revPBE run on AlSb, (110) film, about 8 Å thick finished: work function φ = 4.78 eV
vdW-DF-cx run on Ni2GeSi (110) surface (Pmm2), 9.1 Å thick finished: work function φ = 4.60 eV
r2SCAN run on rhombohedral Ni3S2 (10-11) surface, 4.1 Å thick finished: work function φ = 4.71 eV
LDA run on Ti2O3 (0001) surface (R-3c), 11.5 Å thick finished: work function φ = 3.42 eV; vs experimental value: Ti2O3 (R-3c): work function = 3.9 eV (single crystal, (10-12) face, UHV cleaved)
r2SCAN run on CuAl2-type NiTa2 (101) surface, 5.8 Å thick finished: work function φ = 4.20 eV
PBEsol run on MnP-type PdSi (010) surface, 5.2 Å thick finished: work function φ = 4.65 eV
PBE run on fcc Ag (111) surface, 16.8 Å thick finished: work function φ = 4.49 eV; vs experimental value: work function = 4.56 eV ((111) face)
r2SCAN run on C49 HfSi2 (110) surface (Cmcm), 3.6 Å thick finished: work function φ = 3.21 eV; vs experimental value: HfSi2 (Cmcm): work function = 4.51 eV (298 K)
PBEsol run on VTiO4 (100) surface (I-4m2), 5.7 Å thick finished: work function φ = 4.69 eV
PBEsol run on GaInLi3 (11-20) surface (R3m), 11.5 Å thick finished: work function φ = 3.93 eV
PBE run on GaInNSb (11-20) surface (P3m1), 5.8 Å thick finished: work function φ = 4.51 eV
PBE run on W5Mo (Cmmm), (010) surface, 6.8 Å film finished: work function φ = 4.84 eV